DFT results

When the (311) surface of SnGe<sub>25</sub>Si<sub>14</sub> in P-4 is calculated with r2SCAN (remark: may be polar), the surface energy per unit area is 1.32 J/m².

We ran r2SCAN on LiGaVO<sub>4</sub> in Imma and found that its maximum local magnetic moment is 0.80 Bohr magnetons, its spontaneous magnetization is 0.00 T and its energetic preference for ferromagnetism over the lowest-lying alternative ordering is -13 meV per magnetic atom.

When WSeS in P6<sub>3</sub>mc (start: r²SCAN) is calculated with GW (G0W0 from r²SCAN), the calculated band gap is 1.17 eV. Experimentally, WSeS (P3m1) has an optical gap of 1.89 eV (film, 1 layer, 4 K, reflectance contrast and photoluminescence).

When Ru<sub>2</sub>Ta<sub>3</sub>O<sub>10</sub> in P4<sub>2</sub>/mnm is calculated with r2SCAN, the cell volume per atom is 11.3 Å3/atom.

We ran the study of a defect (r²SCAN, against HSE06's band edges) on Na on Ca's site in Ca3SnTe4 in Cmmm and found that its defect formation energy for a midgap Fermi level, minimized over the allowed atomic chemical potentials is -0.54 eV.

When ZrSi2-type TiGe<sub>2</sub> is calculated with PBEsol, the E<sub>f</sub> is -0.50 eV/atom.

We ran r²SCAN+rVV10 on Hg8Mg7ReS8Se8 in R3m, rhombohedral and found that its cell volume per atom is 25.6 Å3/atom.

We ran r2SCAN on Ta<sub>3</sub>AuC<sub>2</sub> in P-3m1 and found that its B<sub>0</sub> is 248 GPa.